* 3R-tantalum carbosulfide (space group R-3m, no. 166), +3% biaxial strain in the (0001) plane, other dimensions held: rVV10 calculated band gap 0.00 eV
* AgCd2GaSe4 (space group Cm, no. 8): r2SCAN smallest first-neighbour distance of gallium 2.373 Å, longest Ga bond length in the first coordination shell 2.544 Å
* Cd2HfTiO6 (space group R3, no. 146), +1.5% uniaxial strain along [0001]: HSE06 average transverse strain -0.317 %
* FeCoMn (space group Pnma), -1% uniaxial strain along [010]: PBEsol D(E) averaged from about 0.4 eV below to about 0.4 eV above EF 1.196 states/eV per atom, strain energy 1.653 meV/atom, tension-positive uniaxial stress -5.721 GPa
* Hg2Pb3SnS6 (space group P3m1, no. 156): vdW-DF2 volume 27.2 Å³ per atom
* Pb3Zn3S2Te4 (space group P4mm), on the lattice of Pb3Cd3S2Te4: HSEsol calculated band gap 0.00 eV
* Sc5Ge3 (space group P63/mcm, no. 193), -1.5% biaxial strain in the (0001) plane: LDA (remark: doubtful: the average over energy may be far from the value at the Fermi level itself, and can even change the other way) D(E) averaged from about 0.4 eV below to about 0.4 eV above EF 0.675 states/eV per atom
* Au3Ag4Ni2In3 (space group P3m1): PBEsol formation energy per atom 0.07 eV/atom
* PN2Br5 (space group P1, no. 1): PET-MAD-S 1.6+D3(BJ) (machine-learned potential) (remark: doubtful: the cell isn't fully relaxed; without LO-TO splitting) highest-frequency Γ mode without LO–TO splitting 2418 cm^-1
* Ge2SnS2Te (space group P-3m1, no. 164): PET-OMAD-S (machine-learned potential) (remark: without LO-TO splitting) highest-frequency Γ mode without LO–TO splitting 225 cm^-1
* V5MnSi2 (space group P-4m2, no. 115), +1.5% uniaxial strain along [001], other dimensions held: PBEsol D(E) averaged from about 0.2 eV below to about 0.2 eV above EF 0.706 states/eV per atom, strain energy 3.734 meV/atom, tension-positive uniaxial stress 6.518 GPa
* Pr2ZrO2 (space group I4/mmm, no. 139): PBEsol (remark: doubtful: the cells may be in different spin or electronic states, so their differences needn't come from the stated change) formation energy per atom -1.90 eV/atom
* Pt3FePdNi3 (space group P4mm, no. 99): HSE06 calculated band gap 0.00 eV
* C28H24N2O4S4 (space group P-1, no. 2), at 0.5 GPa: rVV10 (remark: doubtful: the cell isn't fully relaxed) volume 9.7 Å³ per atom [observed: C28H24N2O4S4 (P-1) at ambient pressure: volume = 10.78 Å³/atom (296 K, diffraction)]
* HfFeBC (space group P4/nmm, no. 129): LDA (remark: not the ground state; doubtful: it includes the strain energy of another functional's geometry) formation energy per atom -0.64 eV/atom
* SrMoS3 (space group Pm-3m, no. 221), at 3 GPa: HSE06 volume 20.5 Å³ per atom